Simulation summary

SnPbP₄N₈ [Cm]; r2SCAN+rVV10; bulk modulus 90 GPa
SnCaS₂ [P2₁/m]; HSE06+D3; computed least direct gap 2.45 eV; density 4.07 g/cm³
Cu3AsS4 [P-43m]; r²SCAN; volume 18 Å³ per atom [lab value: Cu3AsS4 (Pmn21): volume = 18.46 Å³/atom (diffraction)]
Sb2Te3 [P21/c]; r2SCAN+rVV10; shear modulus 13 GPa; Young's modulus 32 GPa [lab value: Sb2Te3 (R-3m): shear modulus = 18 GPa (polycrystal, 300 K, resonant ultrasound), Young's modulus = 45 GPa (polycrystal, 300 K, resonant ultrasound)]
Be2Ga5P5Se2 [Imm2]; HSE06; formation energy -0.6 eV per atom
Sn₄In₈Zn₃TcSb₁₆ [P-4m2]; r2SCAN+rVV10; bulk modulus 48 GPa
Hf₂₀CsHTe₈ [Pm], NM calculation; r2SCAN+rVV10; computed band gap 0.0 eV
CaO [P63/mmc], (10-10) surface; r²SCAN; surface energy 1.1 J/m² [lab value: CaO (Fm-3m): mean surface energy = 1.3 J/m²]
Eu₄As₂O [I4/mmm], (103) surface; RPBE; adsorption energy of whole N2 in RPBE -0.47 eV
RhAl (rhodium aluminide) [Pnma]; r²SCAN; net magnetic moment 0.0 μB per atom
IrW [Pmma], (100) surface; r²SCAN; surface energy 2.9 J/m²
Tl2ZnO4 [Fd-3m]; HSE06; volume 14 Å³ per atom
AgLiF₄ [Cmc2₁], (110) surface; HSE06, as a correction to r2SCAN+rVV10; ionisation energy by HSE06 10.30 eV; electron affinity by HSE06 at the most stable face 6.82 eV
BeSr₂Sb₂ [Pmmn], (012) surface; r2SCAN+rVV10; surface energy 0.6 J/m²
AlBeHgCuTe₄ [I-4]; r2SCAN+rVV10; volume 27 Å³ per atom
rhombohedral KNbO3 [R3m]; r²SCAN; Fröhlich coupling α of the electrons 2.28; binding of the electrons' large polaron 208.2 meV; mass of the electrons' large polaron 1.798 mₑ; Fröhlich coupling α of the holes 3.48; binding of the holes' large polaron 323.4 meV; electronic permittivity behind the polarons 4.87
Bi₇Te₈Se₂Cl₂ [R-3m], (0001) surface; r2SCAN+rVV10; work function 6.2 eV
Sn₂Pd₂TiSc [P-4m2], (101) surface; LDA; surface energy 1.6 J/m²
Ni₁₁La₁₉O₄₀ [P1]; r2SCAN+U; bulk modulus 135 GPa
KGe₅P₇ [P2/m]; r2SCAN+rVV10; density 3.53 g/cm³; energy above competing phases 40 meV/atom; cohesive energy 3.65 eV/atom
Ti₁₆Li₈B₄₀H₂Cl [R-3m]; r²SCAN; shear modulus 112 GPa; Young's modulus 271 GPa
Cs₂TaO₂F₅ [P1]; r2SCAN+rVV10; density 5.28 g/cm³; energy above competing phases 58 meV/atom; cohesive energy 5.00 eV/atom
Rh₂SmGe₂ [P4/nmm], (112) surface; RPBE; adsorption energy of O by RPBE -0.30 eV; adsorption energy of CO by RPBE -1.48 eV; adsorption energy of O less that of CO by RPBE 1.18 eV
ZnBeSe2 [Pmn21]; r2SCAN+rVV10; formation energy -0.9 eV per atom
ordered AlAs₀.₂₅P₀.₇₅ [P6₃mc]; r2SCAN+rVV10; bulk modulus 88 GPa
K2NiC2 [P-3m1]; HSE06; computed band gap 1.1 eV
SnHf₂ [Pnma], (011) surface; r²SCAN; work function 4.1 eV
AlB2-type beryllium diboride; r2SCAN+rVV10; density 2.38 g/cm³; cohesive energy 5.35 eV/atom; states at Fermi level 0.153 per eV per atom [lab value: BeB2 (hexagonal, P6/mmm): density = 2.42 g/cm³ (theoretical density)]
As₇Cl₃ [P-3]; r2SCAN+rVV10; formation energy -0.3 eV per atom
Hg₁₂Sr₃TeS₁₄ [C2]; r2SCAN+rVV10; net magnetic moment 0.0 μB per atom
Ir4Cu2Ga9 [P31m], (10-10) surface; r²SCAN; surface energy 1.3 J/m²
IrCa₆Sr [C2/c]; r²SCAN; bulk modulus 16 GPa